Calculated properties

MgCdSSe (R3m, no. 160), -0.75% uniaxial strain parallel to [0001]
functional: MACE-MPA-0 (machine-learned potential)
V/N: 26.6 Å³/atom

InGaAl8As4P6 (Pm)
functional: WC
V/N: 21.9 Å³/atom

SrRhNiBiSb (P4/nmm, no. 129)
functional: r²SCAN
V/N: 22.2 Å³/atom

LaCoGe (P4/nmm, no. 129), -1.5% (001) biaxial strain
functional: PBEsol
V/N: 19.6 Å³/atom
measured: unstrained LaCoGe (P4/nmm): volume 20.60 Å³/atom (diffraction)

MgZn3Hg2Te6 (C2), +0.8% biaxial strain in the (001) plane
functional: PET-OMAD-S (machine-learned potential)
V/N: 31.1 Å³/atom

Cd2Hg3S5 (R3m), -1.2% uniaxial strain along [1-100]
functional: PBEsol
V/N: 25.2 Å³/atom

Lu4ZrAg5 (P4/mmm, no. 123)
functional: SevenNet-0 (machine-learned potential)
V/N: 22.3 Å³/atom

K2CaPbBr6 (Fm-3m)
functional: SCAN
V/N: 38.6 Å³/atom

TlSe-type InGaSe2, +1.6% uniaxial strain parallel to [110]
functional: PET-OMAD-S (machine-learned potential)
V/N: 24.8 Å³/atom

Hf5AlRh4 (P4/mmm, no. 123), under 4.5 GPa pressure
functional: PBEsol
V/N: 16.7 Å³/atom

ThCr2Si2-type SmCo2P2, -1.6% uniaxial strain parallel to [001]
functional: SevenNet-0 (machine-learned potential)
V/N: 14.4 Å³/atom

La2Zn3Si (Fmmm, no. 69)
functional: HISS
V/N: 22.9 Å³/atom